Simulation summary

Compound & Symmetry & System & Theory & Curie temperature from energy mapping [K] & lab value \\
\hline
cubic lithium chromium telluride (LiCrTe$_{2}$) & Fd$\bar{3}$m & transition: Curie & r²SCAN fit to orders, Monte Carlo & 134 & - \\
triclinic lutetium magnesium vanadium oxide (LuMgV$_{2}$O$_{6}$) & P1 & - & r²SCAN+U fit to orders, Monte Carlo & 104 & - \\
RbPdCrF6 & F-43m & - & r²SCAN+U fit to orders, Monte Carlo & 153 & - \\
triclinic niobium vanadium fluoride (NbVF$_{6}$) & P$\bar{1}$ & - & r²SCAN+U fit to orders, Monte Carlo & 45 & - \\
GaCrSe3 & R3m & - & r²SCAN+rVV10 fit to orders, Monte Carlo & 139 & - \\
triclinic manganese vanadium oxide (MnV$_{3}$O$_{6}$) & P1 & transition: Curie & r²SCAN+U fit to orders, Monte Carlo & 162 & - \\
tetragonal manganese iron oxide (MnFeO$_{4}$) & I4$_{1}$md & transition: Curie & r²SCAN+U fit to orders, Monte Carlo & 428 & - \\
rhombohedral bismuth nickel manganese oxide (Bi$_{2}$NiMnO$_{6}$) & R3 & - & r²SCAN+U fit to orders, Monte Carlo & 149 & Bi2NiMnO6 (C2): Curie temperature = 140 K (bulk) \\
triclinic cesium cobalt iron oxide (Cs$_{3}$Co$_{2}$Fe$_{2}$O$_{8}$) & P1 & transition: Curie & r²SCAN+U fit to orders, Monte Carlo & 1129 & - \\
BaCr2Te4 & P21/m & - & r²SCAN fit to orders, Monte Carlo & 168 & - \\
orthorhombic lithium chromium oxide (LiCr$_{2}$O$_{4}$) & Pmc2$_{1}$ & - & r²SCAN+U fit to orders, Monte Carlo & 332 & - \\
low-temperature CrI$_{3}$ & - & - & r²SCAN+rVV10 fit to orders, Monte Carlo & 79 & CrI3 (phase not stated): Curie temperature = 45 K (two-dimensional, atomically thin layer) \\
CrVO3F & P21 & - & r²SCAN+U fit to orders, Monte Carlo & 196 & - \\
tetragonal cesium cobalt iron oxide (CsCoFeO$_{4}$) & I$\bar{4}$ & transition: Curie & r²SCAN+U fit to orders, Monte Carlo & 1500 & - \\
cubic magnesium chromium telluride (MgCr$_{2}$Te$_{4}$) & Fd$\bar{3}$m & - & r²SCAN fit to orders, Monte Carlo & 178 & - \\
Li2NiFe2O5 & C2/m & transition: Curie & r²SCAN+U fit to orders, Monte Carlo & 195 & - \\
trigonal manganese fluoride (MnF$_{2}$) & P$\bar{3}$1m & transition: Curie & r²SCAN+U fit to orders, Monte Carlo & 65 & - \\
ilmenite-type NiMnO$_{3}$ & - & transition: Curie & r²SCAN+U fit to orders, Monte Carlo & 242 & Curie temperature = 437 K \\
orthorhombic chromium vanadium tungsten oxide (Cr$_{2}$VWO$_{8}$) & Immm & transition: Curie & PBE+U fit to orders, Monte Carlo & 121 & - \\
RbCo(SeO4)2 & P-3 & - & r²SCAN+U fit to orders, Monte Carlo & 2 & - \\
trigonal ordered CrSeBr$_{0.5}$Cl$_{0.5}$ & P3m1 & transition: Curie & r²SCAN+rVV10 fit to orders, Monte Carlo & 269 & - \\
inverse spinel NiFe$_{2}$O$_{4}$ & Imma & transition: Curie & r²SCAN+U fit to orders, Monte Carlo & 722 & NiFe2O4 (spinel, Fd-3m): Curie temperature = 575 °C \\
triclinic lithium nickel fluoride (LiNiF$_{3}$) & P1 & transition: Curie & r²SCAN+rVV10 fit to orders, Monte Carlo & 49 & - \\
monoclinic Mn$_{2}$VO$_{3}$(PO$_{4}$) & Cm & - & r²SCAN+U fit to orders, Monte Carlo & 48 & - \\